First-principles data

When Mg2Pb3S5 in C2/m is calculated with DFT-PBEsol, the volume is 22.6 Å3/atom.
When Pu4LuCo3 in I4/mcm is calculated with SevenNet-0 (machine-learned potential) (remark: doubtful: it relaxed to a cell whose proportions differ from the given one's by over 8%), the volume is 19.9 Å3/atom.
When AlAsGa3P2Sb in P1 (at 4 GPa) is calculated with DFT-HSE06, the calculated minimum direct band gap is 1.132 eV.
When CoPdAs in P4/nmm (on the lattice of CoCuAs) is calculated with DFT-PBEsol, the calculated VBM–CBM gap is 0.00 eV.
We ran OFR2 on Ni3Ti in R-3m (remark: doubtful: it includes the strain energy of another functional's geometry) and found that its enthalpy of formation is -0.49 eV per atom. In experiments on Ni3Ti (hexagonal, P63/mmc), the formation enthalpy is -33.5 kcal/mol, or -0.363 eV/atom (298 K).
We ran MS-B86bl on Ni3N in P6322 and found that its calculated VBM–CBM gap is 0.00 eV.
We ran DFT (LDA) on Hg2Se3Zn in P-3m1 and found that its enthalpy of formation is -0.21 eV per atom.
We ran DFT-PBEsol on LiTaPt2 in P4/mmm and found that its enthalpy of formation is -0.64 eV per atom.
When HIOSr in P6_3mc is calculated with HSE06+BSE, the n_BSE(589 nm) is 2.037.
When MgCdSe2 in I-42d (on the lattice of MgHgSe2) is calculated with r2SCANh, the calculated minimum direct band gap is 2.647 eV.
We ran DFT-PBEsol on Al4Co3 in I4/mmm (+1.5% biaxial strain in the (001) plane) and found that its net magnetization is 0.34 Bohr magnetons per atom.
When SrTa2O6 in C2/m (+1% biaxial strain in the (100) plane) is calculated with DFT-PBEsol, the electron effective mass m* is 1.11 m0.
We ran PBEsol+DMFT on Pd2Se3 in Cmcm and found that its largest lasting magnetic moment of any d shell in the paramagnetic regime is 0.023 μB and its largest unscreened (instantaneous) d-shell local moment is 0.807 μB.
We ran DFT-PBEsol on Lu2InGaC2O2 in P3m1 and found that its density is 8.837 g/cm^3, its mean nearest-neighbour (NN) spacing is 2.122 Å, its length of lattice vector a is 3.452 Å, its unit-cell parameter c is 10.75 Å and its avg. NN distance at the Lu site (6 neighbors) is 2.357 Å.
We ran DFT-PBEsol on IrO12RuSr8 in R-3 and found that its volume is 14.5 Å3/atom.
When GeSe in P63/mmc (+2.4% biaxial strain in the (10-10) plane) is calculated with DFT-HSE06, the electronic density of states near the Fermi level (within about 0.2 eV) is 0.057 states/eV per atom, the E(ε) − E(0) is 8.539 meV atom⁻¹ and the avg. in-plane stress (+ = tension) is 2.462 GPa.
We ran AM05 on Ga2Zn2O5 in P-3m1 (remark: doubtful) and found that its harmonic average of the effective mass of holes over crystal directions is 1.257 m0.
When Si2TaZr3 in P-3m1 is calculated with DFT-PBEsol, the volume is 17.8 Å3/atom.
When Pb7S3Se3Te in R3m is calculated with SevenNet-0 (machine-learned potential), the bulk modulus B0 is 44 GPa.
We ran DFT-r2SCAN on Hf5Ga2Ge3 in R-3m and found that its electronic density of states near the Fermi level (within about 0.2 eV) is 0.384 states/eV per atom.
When Mg2PdCu3 in R-3m is calculated with RPA@r2SCAN, the enthalpy of formation is -0.29 eV per atom.
When Au2SO3 in P21/c is calculated with SevenNet-0 (machine-learned potential) (remark: doubtful: it relaxed to a cell whose proportions differ from the given one's by over 8%), the Voigt–Reuss–Hill shear modulus is 6.49 GPa, the Young's modulus (Voigt–Reuss–Hill average) is 15.74 GPa, the polycrystalline Poisson's ratio ν (Hill average) is 0.213, the longitudinal sound speed in the polycrystalline material is 1.634 km/s, the isotropic aggregate VS is 0.987 km/s and the Debye temperature from elastic constants is 120.3 K.
When C14H4I6N4 in P-1 is calculated with PBEsol+D3, the enthalpy of formation is 0.13 eV per atom.
When TaCo2 in Fd-3m is calculated with OFR2, the volume is 12.2 Å3/atom. When it is measured, the volume is 12.59 Å³/atom (diffraction).